First-principles data

cuprite (Cu2O) (ε_[111] = -1.5%, uniaxial) was studied in MACE-MPA-0+D3(BJ) (machine-learned potential), where its E(ε) − E(0) equals 0.087 meV per atom and its uniaxial stress (tension positive) equals -0.143 GPa. TaN (space group P63/mmc) was studied in PBE, where its average volume per atom equals 10.6 Å³ per atom. In the lab, TaN (P63/mmc) shows a volume of 9.89 Å³/atom (diffraction). Within LDA, Sn2CuAu (space group P-3m1) is found to have an average volume per atom of 19.7 Å³ per atom. Ti2ZrSr3O9 (space group P-3m1) (ε_[0001] = -1.5%, uniaxial) was studied in SevenNet-0 (machine-learned potential), where its E(ε) − E(0) equals 2.025 meV per atom and its uniaxial stress (tension positive) equals -3.264 GPa. VTaS5 (space group I4mm) was studied in PBE, where its density of states N(E) averaged over approximately E_F ± 0.2 eV equals 0.573 states/eV per atom. Within PBEsol, AgCl (space group P63mc) is found to have an energy relative to the rock-salt phase of 50.63 meV per atom. Within PBE+D3(BJ), W3TaS6Te2 (space group P-6m2) (+1.5% biaxial strain parallel to (0001)) is found to have an average volume per atom of 19.7 Å³ per atom. Within PET-OMat-S (machine-learned potential), InPdSi (space group I4mm) is found to have a lowest ω_opt(Γ) (< 0 if imaginary) of 48.89 1/cm. Within PBE+D3(BJ), GaIn4Sb3As2 (space group Imm2) (in the unit cell of In4GaSb3P2) is found to have a calculated bandgap of 0.00 eV. Within MACE-MPA-0 (machine-learned potential), AlSc3O6 (space group R3) is found to have a lowest ω_opt(Γ) (< 0 if imaginary) of 202.7 1/cm. Within PBEsol, Co2NiNb (space group P4/mmm) (in the unit cell of NbRhCo2) is found to have a mean NN distance of 2.596 Å and a mean bond length between the Ni site and its 12 nearest neighbours of 2.603 Å. Within PBE, PbAg2O2 (space group C2/c) (+1.5% biaxial strain parallel to (001)) is found to have an average volume per atom of 19.0 Å³ per atom. Experimentally, unstrained PbAg2O2 (C2/c) has a volume of 17.34 Å³/atom (diffraction). Within MACE-MPA-0 (machine-learned potential), Zn2HgMgTe4 (space group P-4m2) is found to have a G_Hill of 15.65 GPa, a Hill Young's modulus E_H of 41.30 GPa, an elastic stiffness coefficient c11 of 64.57 GPa, an elastic stiffness coefficient c12 of 17.21 GPa, an elastic stiffness coefficient c13 of 31.86 GPa and an elastic stiffness coefficient c33 of 51.83 GPa. Within WC, Sn2ZrHfO8 (space group C2/m) is found to have a direction-averaged hole mass m_h (harmonic mean) of 1.777 m0. Within HSE06@PBE, AlGaO3 (space group R3c) (under 2.5 GPa pressure) is found to have a calculated bandgap of 5.83 eV. As measured, AlGaO3 (alloy, R-3c) has a band gap of 6.45 eV (film, XPS energy-loss onset). Within PBE+D3, an isolated sheet of SbInSe2Te (biaxially strained in plane by +0.5%) is found to have a calculated minimum direct energy gap of 0.240 eV.